DFT results

zincblende BP in F-43m, uniaxial [110] strain of -2% | r2SCAN+D3(BJ)-ATM (remark: without LO-TO splitting) | maximum zone-center phonon frequency (no LO-TO splitting): 850 cm-1; vs observed: unstrained BP (zinc blende, F-43m): highest zone-centre phonon 794 cm⁻¹ (300 K, Raman scattering)
CdPtH6 in R-3 | GGA-PBEsol | effective mass of electrons: 0.35 m0
Fr2NbSeCl5 in I4mm | r²SCAN | static dielectric constant: 6.3
InGa3BAs5 in Cm | DFT-LDA (remark: doubtful: it includes the strain energy of another functional's geometry) | mixing enthalpy with respect to Imm2 InGa4As5 and Imm2 InB4As5: 44.73 meV/atom
RbTaO3 in Pm-3m | GGA-PBEsol (remark: without LO-TO splitting) | maximum zone-center phonon frequency (no LO-TO splitting): 484 cm-1
ZnReO3 in R-3 | r²SCAN | E_f: -1.48 eV/atom
TaSn in P6/mmm | r²SCAN | D(E) averaged from about 0.2 eV below to about 0.2 eV above EF: 0.515 states/eV per atom | orientationally averaged unscreened plasma frequency: 3.421 eV | intraband plasma frequency ωp (E ∥ ab): 3.887 eV | intraband plasma frequency ωp (E ∥ c): 2.211 eV | orientationally averaged ρλ figure of merit: 20.36 10⁻¹⁶ Ω m² | ρ0λ within the basal plane: 15.62 10⁻¹⁶ Ω m²
In4AlP2N3 in Imm2 | HISS (remark: doubtful: it includes the strain energy of another functional's geometry) | mixing enthalpy with respect to Imm2 In4AlP5 and Imm2 In4AlN5: 180.8 meV/atom
NbS2 in P63/mmc | r2SCAN+D3(BJ) (remark: without LO-TO splitting) | maximum zone-center phonon frequency (no LO-TO splitting): 415 cm-1; vs observed: NbS2 (3-layer polytype, R3m): highest zone-centre phonon 450 cm⁻¹ (Raman spectroscopy)
TiV3Ru4 in P4/mmm | GGA-PBEsol | D(E) averaged from about 0.2 eV below to about 0.2 eV above EF: 1.315 states/eV per atom | polycrystalline shear modulus in the Voigt-Reuss-Hill approximation: 101.8 GPa | Young's modulus (Voigt–Reuss–Hill average): 270.7 GPa | stiffness matrix element C11: 402.2 GPa | stiffness matrix element C12: 191.2 GPa | stiffness matrix element C13: 200.9 GPa
Mg8Cu2AlZn in P422 | MS-PBEl | D(E) averaged from about 0.4 eV below to about 0.4 eV above EF: 0.364 states/eV per atom
Tb2B in R-3m | HSE | calculated bandgap energy: 0.00 eV